DFT results

At the r2SCAN level, perovskite NiKF₃ in Pm3̄m, no. 221 shows a net magnetic moment of 0.00 μB per atom.
At the r2SCAN level, the barium lanthanum copper oxide Ba₂LaCu₃O₇ in Pmmm, no. 47 shows a net magnetic moment of 0.00 μB per atom.
At the r2SCAN level, Si2O(SO4)3 in P6322 shows a calculated band gap of 6.48 eV.
According to r2SCAN+D4, C4H2S4 in P1 has a calculated least direct gap of 0.97 eV.
According to r2SCAN+U, LiNiVO4 in P4122 has a formation energy of -2.13 eV per atom.
At the r2SCAN+rVV10 level, the sodium calcium tin selenide Na₂CaSnSe₄ in P2/m, no. 10 shows a net magnetic moment of 0.00 μB per atom.
According to r2SCAN, the platinum bismuth antimonide Pt₂BiSb in P6̄m2, no. 187 has a formation energy of -0.34 eV per atom.
At the r2SCAN+rVV10 level, the cesium indium iodide CsInI₃ in Pm3̄m, no. 221 shows a net magnetic moment of 0.00 μB per atom.
At the r2SCAN level, cubic FeVSb shows a volume of 16.7 Å³ per atom.
At the r2SCAN level, the sodium nickel oxide NaNi₃O₆ in C2/m, no. 12 shows a calculated band gap of 0.64 eV.
At the r2SCAN+U level, the calcium nickel manganese oxide CaNiMnO₅ in P1̄, no. 2 (element: Li) shows a mean voltage of filling it with Li of 3.43 V and a capacity on filling it with Li of 57 mAh/g.
According to r2SCAN, the copper oxide Cu₂O₃ in R3̄c, no. 167 has a lead of parallel spins over the best other order of -133 meV per magnetic atom.
Experiment gives NaNbO3 (lueshite, Pbcm) a density of 4.575 g/cm³ (X-ray density). According to PBE, the sodium niobium oxide NaNbO₃ in R3̄c, no. 167 has a density of 4.47 g/cm³, an energy above competing phases of 24 meV/atom and a cohesive energy of 5.98 eV/atom.
According to r2SCAN+rVV10, the rubidium silver telluride RbAg₃Te₂ in C2/m, no. 12 has a density of 6.55 g/cm³, an energy above competing phases of -19 meV/atom and a cohesive energy of 3.01 eV/atom.
At the r2SCAN level, AlB2-type YbB₂ shows a net magnetic moment of 0.00 μB per atom.
According to HSE06, the cesium phosphide CsP in P2₁2₁2₁, no. 19 has a calculated band gap of 1.51 eV.
According to r2SCAN+rVV10, BaCuCO₃F₂ in P6₃/m, no. 176 has a shear modulus of 39 GPa and a Young's modulus of 100 GPa.
According to HSE06, the lithium aluminum oxide LiAlO₂ in P6₃mc, no. 186 has a calculated band gap of 8.44 eV.
At the PBE level, the hafnium vanadium oxide Hf₅V₂O₁₃ in Cm, no. 8 shows a net magnetic moment of 0.01 μB per atom.
According to the RPA on formation and cohesion (on PBEsol's orbitals), the lanthanum zirconium germanide LaZrGe₃ in P6₃/mmc, no. 194 (remark: from hcp Zr) has a formation energy by the RPA of -0.75 eV per atom.
At the PBE level, the cesium iron oxide CsFeO₂ in P4₁2₁2, no. 92 shows a net magnetic moment of 0.00 μB per atom.
In experiments on RbMnF4 (P21/c), the ordered moment is 2.97 μB (for Mn, 1.5 K, neutron powder diffraction). According to r2SCAN+U, RbMnF4 in P21/c (remark: the magnetic order is undecided) has a largest atomic moment of 3.27 μB, a magnetisation of 0.51 T and a lead of parallel spins over the best other order of 0.0 meV per magnetic atom.
According to r2SCAN+rVV10, Th₂CaSrCs₂Cl₁₄ in Cmcm, no. 63 has a net magnetic moment of 0.00 μB per atom.
At the r2SCAN+U level, La4Ni4O11 in C2/c shows a density of 7.03 g/cm³, an energy above competing phases of 42 meV/atom and a states at Fermi level of 0.01 per eV per atom.
At the r2SCAN level, the cadmium beryllium telluride CdBeTe₂ in I4̄2d, no. 122 shows a formation energy of -0.49 eV per atom.
According to r2SCAN+U, the nickel manganese fluoride Ni₄Mn₅F₁₈ in P321, no. 150 has a density of 4.37 g/cm³ and an energy above competing phases of 24 meV/atom.
At the r2SCAN+rVV10 level, KZn4P3 in R-3m shows a formation energy of -0.40 eV per atom.
According to r2SCAN, the sodium cobalt sulfide NaCo₈S₈ in Fm3̄m, no. 225 has a net magnetic moment of 0.06 μB per atom.
According to PBEsol, the magnesium nickel aluminum oxide Mg₃Ni₂Al₂O₈ in C2/m, no. 12 has a net magnetic moment of 0.00 μB per atom.
According to r2SCAN+rVV10, Rb2VRh3As4 in Cmme has a formation energy of -0.65 eV per atom.
At the r2SCAN level, LuZr₄Ga₃ intermetallic in Cmcm, no. 63 shows a net magnetic moment of 0.00 μB per atom.
At the r2SCAN+rVV10 level, ThSbTe in I4/mmm, no. 139 shows a formation energy of -1.21 eV per atom.